PET-OMat-S (machine-learned potential) gives SbGaP2 (Pmmn) a volume of 19.7 Å³/atom.
DFT-PBE predicts that Sr3SSe2 (P-6m2) (on the lattice of Ca3SSe2) has an elastic stiffness constant C33 of 136.8 GPa and an elastic stiffness constant C44 of 52.92 GPa.
DFT-PBEsol gives In2BSbAs2 (Imm2) ((001) biaxial strain, ε = -2.25%) an a-axis length of 3.959 Å, a unit-cell edge length b of 11.83 Å, a c of 6.059 Å, a crystallographic density D_x of 5.992 g cm⁻³, a mean NN distance of 2.289 Å and a smallest first-neighbour distance of boron of 2.062 Å.
DFT-PBE gives W2PtSe2Te4 (P3m1) a DOS within ~0.2 eV of E_F of 0.410 states/eV per atom.
MACE-MPA-0+D3(BJ) (machine-learned potential) predicts that Mo4SSeTe6 (Pm) (under uniaxial strain of +1% in the [010] direction, other dimensions fixed) has a strain energy of 0.852 meV/atom and a uniaxial stress σ (positive in tension) of 1.157 GPa.
DFT-PBE predicts that V3PdZn8 (P4/mmm) (remark: not the ground state; doubtful) has a total magnetic moment per atom of 0.03 μB per atom.
CHGNet 0.3.0+D3(BJ) (machine-learned potential) predicts that strontium nitride chloride (R-3m) ((0001) biaxial strain, ε = -1%) (remark: without LO-TO splitting) has a maximum zone-center phonon frequency (no LO-TO splitting) of 311 cm^-1.
DFT-PBE predicts that titanium(IV) oxide (Fd-3m) ((001) biaxial strain, ε = +2.25%) has a volume of 25.0 Å³/atom. Experimentally, unstrained TiO2 (P42/mnm) has a volume of 10.41 Å³/atom (diffraction).
DFT-PBE predicts that Pb4Sn2S4TeSe (Amm2) (+1% (001) biaxial strain, out-of-plane dimension fixed) has a mean NN distance of 2.831 Å, a smallest first-neighbour distance of selenium of 3.023 Å and a maximum first-shell Se–neighbour separation r_max of 3.134 Å.
r2SCAN+D3(BJ) predicts that CdZnSe2 (P3m1) has a calculated minimum direct band gap of 1.127 eV. Experimentally, CdZnSe2 (alloy, F-43m) has a band gap of 2.1 eV (experimental value quoted from Adachi's 2009 compilation).
DFT (LDA) predicts that RePt9 (P-6m2) (at a pressure of 6 GPa) has an a-axis length of 2.713 Å, a c of 22.64 Å, a crystallographic density D_x of 22.35 g cm⁻³, a mean NN distance of 2.691 Å, a smallest first-neighbour distance of platinum of 2.639 Å and a maximum first-shell Pt–neighbour separation r_max of 2.790 Å.
DFT-PBEsol predicts that B2 rhodium aluminide (Pm-3m) has a compression modulus of 213 GPa.
PET-OMAD-S (machine-learned potential) predicts that cubic perovskite SnHfO3 (at a pressure of 6 GPa) has a volume of 13.3 Å³/atom.
MACE-MPA-0 (machine-learned potential) predicts that bismuth nickel oxide (R3c) (remark: doubtful: it relaxed to a cell whose proportions differ from the given one's by over 8%) has an isotropic shear modulus μ (Hill approximation) of 62.51 GPa, a VRH-averaged elastic modulus E of 162.7 GPa, an elastic stiffness constant C11 of 250.2 GPa, an elastic stiffness constant C12 of 125.2 GPa, an elastic stiffness constant C13 of 93.13 GPa and an elastic stiffness constant C33 of 155.0 GPa.
DFT-r2SCAN predicts that YV2O6 (C2) has a total magnetic moment per atom of 0.11 μB per atom.
r2SCAN+D3(BJ) predicts that anhydrous lithium hydroxide (P4/nmm) has a lowest optical phonon frequency at Γ (imaginary shown as negative) of 291.7 cm^-1, an ε_∞ (isotropic average) of 2.246, a n_∞ (orientational average) of 1.499 and an extraordinary minus ordinary refractive index of -0.028. Experiment gives it a refractive index of 1.46 (at 589 nm).